DFT results

With r²SCAN, we obtain for NbMnIr₂ (space group P4/mmm) a modulus of rigidity of 106 GPa, a Young's modulus of 276 GPa, a Poisson's ratio (μ) of 0.30, a density ρ of 14.9 g/cm^3, a bulk modulus −V(∂P/∂V) of 216 GPa and a universal anisotropy index (5G_V/GR + KV/KR − 6) of 0.62. Calculations on RbAuO₂ (space group Cmcm) with r²SCAN yield a modulus of rigidity of 14.2 GPa, a Young's modulus of 37.2 GPa, a Poisson's ratio (μ) of 0.31, a density ρ of 6.03 g/cm^3, a bulk modulus −V(∂P/∂V) of 19.5 GPa and a universal anisotropy index (5G_V/GR + KV/KR − 6) of 6.9. Experiment gives RbAuO2 (Cmcm) a density of 6.2 g/cm³ (KCuO2 type, X-ray diffraction). With r²SCAN, we obtain for PtInGe (space group R3̄m) a modulus of rigidity of 24.8 GPa, a Young's modulus of 69.4 GPa, a Poisson's ratio (μ) of 0.40, a density ρ of 10.6 g/cm^3, a bulk modulus −V(∂P/∂V) of 114 GPa and a universal anisotropy index (5G_V/GR + KV/KR − 6) of 0.04. With r²SCAN, we obtain for Y₈CO₄N₃ (space group R3̄m) a modulus of rigidity of 110 GPa, a Young's modulus of 269 GPa, a Poisson's ratio (μ) of 0.22, a density ρ of 5.96 g/cm^3, a bulk modulus −V(∂P/∂V) of 158 GPa and a universal anisotropy index (5G_V/GR + KV/KR − 6) of 0.03. With r2SCAN+rVV10, we obtain for Ca₅Sb₃ (space group P6₃/mcm) a modulus of rigidity of 29.0 GPa, a Young's modulus of 70.2 GPa, a Poisson's ratio (μ) of 0.21, a density ρ of 3.85 g/cm^3, a bulk modulus −V(∂P/∂V) of 38.7 GPa and a universal anisotropy index (5G_V/GR + KV/KR − 6) of 0.45. Calculations on Mg3HgTe4 (space group P-43m) with r2SCAN+rVV10 yield a modulus of rigidity of 13.0 GPa, a Young's modulus of 35.2 GPa, a Poisson's ratio (μ) of 0.35, a density ρ of 4.83 g/cm^3, a bulk modulus −V(∂P/∂V) of 39.5 GPa and a universal anisotropy index (5G_V/GR + KV/KR − 6) of 1.0. With r2SCAN+rVV10, we obtain for SrMnGe (space group P4/nmm) a modulus of rigidity of 36.8 GPa, a Young's modulus of 88.4 GPa, a Poisson's ratio (μ) of 0.20, a density ρ of 5.02 g/cm^3, a bulk modulus −V(∂P/∂V) of 48.8 GPa and a universal anisotropy index (5G_V/GR + KV/KR − 6) of 0.50. With r²SCAN, we obtain for Ta₅Nb₆Pt (space group Immm) a modulus of rigidity of 52.1 GPa, a Young's modulus of 144 GPa, a Poisson's ratio (μ) of 0.38, a density ρ of 13 g/cm^3, a bulk modulus −V(∂P/∂V) of 198 GPa and a universal anisotropy index (5G_V/GR + KV/KR − 6) of 0.07. With r²SCAN, we obtain for ReB2-type RuB2 (space group P63/mmc) a modulus of rigidity of 191 GPa, a Young's modulus of 476 GPa, a Poisson's ratio (μ) of 0.25, a density ρ of 7.66 g/cm^3, a bulk modulus −V(∂P/∂V) of 303 GPa and a universal anisotropy index (5G_V/GR + KV/KR − 6) of 0.52. Experiment gives RuB2 (Pmmn) a Young's modulus of 366 GPa (polycrystal, nanoindentation), a density of 7.567 g/cm³ (X-ray) and a bulk modulus of 281 GPa (X-ray diffraction under pressure). Calculations on BaGaN (space group Pmma) with r2SCAN+rVV10 yield a modulus of rigidity of 30.0 GPa, a Young's modulus of 73.1 GPa, a Poisson's ratio (μ) of 0.22, a density ρ of 5.41 g/cm^3, a bulk modulus −V(∂P/∂V) of 40.1 GPa and a universal anisotropy index (5G_V/GR + KV/KR − 6) of 1.5. Calculations on AgGa(SeO4)2 (space group C2/m) with r²SCAN yield a modulus of rigidity of 27.4 GPa, a Young's modulus of 69.6 GPa, a Poisson's ratio (μ) of 0.27, a density ρ of 4.82 g/cm^3, a bulk modulus −V(∂P/∂V) of 36.1 GPa and a universal anisotropy index (5G_V/GR + KV/KR − 6) of 2.5. Calculations on La₂MgPd₃Ge₄ (space group P4̄m2) with r²SCAN yield a modulus of rigidity of 42.3 GPa, a Young's modulus of 111 GPa, a Poisson's ratio (μ) of 0.32, a density ρ of 7.55 g/cm^3, a bulk modulus −V(∂P/∂V) of 101 GPa and a universal anisotropy index (5G_V/GR + KV/KR − 6) of 0.46.